{"compound": "AlO3Y", "space_group": "Imma, #74", "system": "(001) biaxial strain, ε = +2%", "method": "GGA-PBEsol", "electron band mass [m_0]": 0.80}
{"compound": "Hf3C2", "space_group": "P63/mmc", "system": "at 3 GPa", "method": "GGA-PBEsol", "average DOS within approximately ±0.2 eV of the Fermi level [states/eV per atom]": 0.259}
{"compound": "orthorhombic CaH2", "method": "GGA-PBE", "computed band-gap energy [eV]": 2.99}
{"compound": "IrNiPt2Si4", "space_group": "Pm, #6", "system": "+3% [001] uniaxial strain", "method": "GGA-PBE", "average DOS within approximately ±0.2 eV of the Fermi level [states/eV per atom]": 0.267, "elastic strain energy [meV atom⁻¹]": 7.926, "uniaxial stress (tension positive) [GPa]": 5.815}
{"compound": "Pb3S6W", "space_group": "Fm-3m, #225", "method": "GGA-PBE", "remark": "doubtful", "average DOS within approximately ±0.2 eV of the Fermi level [states/eV per atom]": 0.268}
{"compound": "ZrSiO4", "space_group": "F-43m", "method": "GGA-PBE", "V/N [Å3/atom]": 23.7, "experiment": "ZrSiO4 (I41/amd): volume = 10.95 Å³/atom (diffraction)"}
{"compound": "Si2TaTi", "space_group": "P-6m2, #187", "system": "[001] axis strained by +2.4%, remaining dimensions unchanged", "method": "GGA-PBE", "average DOS within approximately ±0.2 eV of the Fermi level [states/eV per atom]": 0.513, "⟨vF⟩ [10⁵ m/s]": 5.689}
{"compound": "Ge2SiSn3", "space_group": "Imm2, #44", "system": "(001) biaxial strain, ε = -2%", "method": "GGA-PBEsol", "V/N [Å3/atom]": 27.3}
{"compound": "C2Ge5Pb", "space_group": "P3m1, #156", "system": "P = 1 GPa", "method": "rev-vdW-DF2", "lattice constant a [Å]": 3.520, "c-axis lattice parameter [Å]": 27.81, "theoretical density [g/cm3]": 6.616, "avg. NN distance rNN [Å]": 2.198, "smallest first-neighbour distance of carbon [Å]": 1.974, "d_max from C to its first coordination shell [Å]": 2.222}
{"compound": "O4SiTi", "space_group": "F-43m, #216", "method": "GGA-PBEsol", "Poisson's ratio (Voigt–Reuss–Hill average)": 0.397, "longitudinal wave speed cL in a polycrystal [km s⁻¹]": 8.939, "polycrystalline shear wave velocity [km s⁻¹]": 3.697, "θD from elastic constants [K]": 454.2}
{"compound": "S3Zr", "space_group": "P21/m, #11", "method": "GFN1-xTB (tight binding)", "remark": "doubtful: it relaxed to a cell whose proportions differ from the given one's by over 8%; without LO-TO splitting", "ω_max(Γ) [cm-1]": 478, "experiment": "highest zone-centre phonon = 527 cm⁻¹ (monoclinic S3Zr type, Raman spectroscopy)"}
{"compound": "Cu2GeMgTe4", "space_group": "I-4, #82", "method": "PET-OMat-S (machine-learned potential)", "incompressibility [GPa]": 45}
{"compound": "ordered In0.5Ga0.25Al0.25P", "space_group": "R3m, #160", "system": "-2.4% [11-20] uniaxial strain", "method": "GFN1-xTB (tight binding)", "V/N [Å3/atom]": 23.6}
{"compound": "ordered SnS1.25Se0.75", "system": "nanosheet, biaxial strain ε∥ = +1.2%", "method": "r²SCAN", "remark": "doubtful", "ionization energy [eV]": 6.52}
{"compound": "CuGaO4Si", "space_group": "Cc, #9", "system": "(001) biaxial strain, ε = -1.5%", "method": "GGA-PBE", "lattice constant a [Å]": 5.956, "unit cell dimension b [Å]": 10.57, "c-axis lattice parameter [Å]": 5.780, "theoretical density [g/cm3]": 4.619, "avg. NN distance rNN [Å]": 1.709, "smallest first-neighbour distance of gallium [Å]": 1.858}
{"compound": "PbSSeSn", "space_group": "Pmm2, #25", "system": "strained +1.5% in shear between [010] and [100]", "method": "GGA-PBEsol", "remark": "without LO-TO splitting", "ω_max(Γ) [cm-1]": 139}
{"compound": "Se2Ta", "system": "nanosheet", "method": "optB88-vdW", "E_f [eV/atom]": -0.74}
{"compound": "AlInO3", "space_group": "P63/mmc, #194", "system": "P = 6 GPa", "method": "GGA-PBE", "lattice constant a [Å]": 3.252, "c-axis lattice parameter [Å]": 11.91, "theoretical density [g/cm3]": 5.778, "avg. NN distance rNN [Å]": 1.938}
{"compound": "SbVS4", "space_group": "P-6m2", "system": "spins alternating (10-10) planes", "method": "PBE+D3(BJ)", "magnetic moment [μ_B/atom]": 0.00}
{"compound": "GeSi3", "space_group": "R3m", "method": "GGA-PBEsol", "incompressibility [GPa]": 84}
{"compound": "CuIn2Sn", "space_group": "Fm-3m, #225", "method": "MS2", "remark": "doubtful: it includes the strain energy of another functional's geometry", "E_f [eV/atom]": 0.24}
{"compound": "MoO6V3", "space_group": "R3, #146", "system": "(0001) biaxial strain, ε = +0.8%", "method": "r²SCAN", "remark": "doubtful", "out-of-plane strain normal to (0001) [%]": -0.834}
{"compound": "ordered Mg0.5Zn0.5O", "space_group": "Cmmm, #65", "system": "(001) biaxial strain, ε = +1.6%", "method": "rigid-ion Morse (force field)", "remark": "without LO-TO splitting", "ω_max(Γ) [cm-1]": 698}
{"compound": "F3Fe2O", "space_group": "Cmcm, #63", "method": "GGA-PBEsol", "remark": "not the ground state; doubtful: it includes the strain energy of another functional's geometry", "relative energy vs. the Amm2 polymorph [meV atom⁻¹]": 1.47}
{"compound": "Mo3VTe8", "space_group": "P-6m2", "system": "+3% biaxial strain in the (0001) plane", "method": "r²SCAN", "magnetic moment [μ_B/atom]": 0.09}
{"compound": "ordered In0.5Ga0.5P", "space_group": "R3m, #160", "system": "at the lattice parameters of InGaAs2", "method": "GGA-PBEsol", "incompressibility [GPa]": 41}
{"compound": "AlAs4B3", "space_group": "P-6m2, #187", "method": "PBE+D3(BJ)", "theoretical density [g/cm3]": 3.748, "avg. NN distance rNN [Å]": 2.076, "lattice constant a [Å]": 3.595, "c-axis lattice parameter [Å]": 14.21, "average nearest-neighbor distance at the 3-coordinate As site [Å]": 2.076}
{"compound": "ordered In0.5GaAl0.5Se3", "space_group": "R3, #146", "system": "(0001) biaxial strain, ε = +1.6%", "method": "GGA-PBE", "remark": "doubtful", "average DOS within approximately ±0.2 eV of the Fermi level [states/eV per atom]": 0.016}
{"compound": "Nd2NiO4", "space_group": "I4/mmm, #139", "system": "P = 3 GPa", "method": "GGA-PBE", "remark": "not the ground state", "V/N [Å3/atom]": 12.5, "experiment": "Nd2NiO4 (I4/mmm) at ambient pressure: volume = 12.96 Å³/atom (diffraction)"}
{"compound": "SSeW", "system": "nanosheet, biaxial strain ε∥ = -1.2%", "method": "PET-OMAD-S (machine-learned potential)", "lowest zone-center optical phonon frequency (negative if imaginary) [cm-1]": 196.8}
{"compound": "TiCrN2", "space_group": "P-3m1", "method": "PET-OMat-S (machine-learned potential)", "incompressibility [GPa]": 226}
{"compound": "CaBSnN", "space_group": "P4/nmm", "method": "PET-OMAD-S (machine-learned potential)", "lowest zone-center optical phonon frequency (negative if imaginary) [cm-1]": -99.65}